Computed values

compound  space group  functional  calculated electronic band gap [eV]  experiment
scheelite-type CaMoO4  I41/a  GW (G₀W₀@r2SCAN)  5.49  band gap 4.5 eV (tetragonal scheelite, single crystal, optical absorption)